Simulation summary

ordered Ga0.5Sc0.5B3N4 in No. 25, at 1 GPa; rev-vdW-DF2 (remark: doubtful: the gap is so narrow that the bands may be crossed or inverted); theoretical E_gap 0.04 eV
ordered Hf0.5Zr0.5S1.75Se0.25 in No. 156; r²SCAN+D3(BJ); lattice parameter along the a axis 3.659 Å; length of lattice vector c 23.58 Å; ρ 5.120 g/cc; average nearest-neighbor distance ⟨dNN⟩ 2.559 Å
FeTi2Ga2 in No. 127; DFT-LDA; magnetic moment per atom 0.16 Bohr magnetons per atom
Li2MgCl2Br2 in No. 65; DD-RSH-CAM; theoretical E_gap 7.78 eV
InAl2Sb3 in No. 44; mBJ (remark: doubtful); conduction-band effective mass 0.09 m_e
CoMnF6 in No. 148; RPA@r²SCAN; E_form -2.29 eV atom⁻¹
Ta7W in No. 12; r²SCAN; mean distance d_avg of the 8 nearest atoms from the W site 2.810 Å
Ga2SSe2 in C2/m; AM05 (remark: doubtful: the gap is so narrow that the bands may be inverted); conduction-band effective mass 0.40 m_e
Hf2NbTe6 in No. 12; rVV10; lowest ω_opt(Γ) (< 0 if imaginary) 45.57 cm^-1
Hf2WAl2Ga in No. 12; r²SCAN; shortest W–neighbor distance in the first coordination shell 2.648 Å; maximum first-shell W–neighbour separation r_max 2.653 Å
ScMnNi4 in No. 216; DFT-LDA; density of states N(E) averaged over approximately EF ± 0.2 eV 0.910 states/eV per atom; spin polarization P close to the Fermi level -40.86 %; max. atomic spin moment ms 3.540 μB
ilmenite-type ZnSiO3 in R-3, +3.6% uniaxial strain along [0001]; SOGGA; conduction-band effective mass 0.33 m_e
HfTiPtS6 in No. 156; DFT-LDA; E_form -1.22 eV atom⁻¹
RuCo6Ag3 in No. 156, +3.6% uniaxial strain along [1-100], other dimensions held; r²SCAN; magnetic moment per atom 1.10 Bohr magnetons per atom
TiTe3 in P4/mmm, +2% biaxial strain in the (110) plane, other dimensions held; vdW-DF2; magnetic moment per atom 0.48 Bohr magnetons per atom
Ti2Se in No. 194; GGA-PBEsol; mean atomic volume 16.9 Å^3/atom [measured: Ti2Se (Pnnm): volume = 16.46 Å³/atom (diffraction)]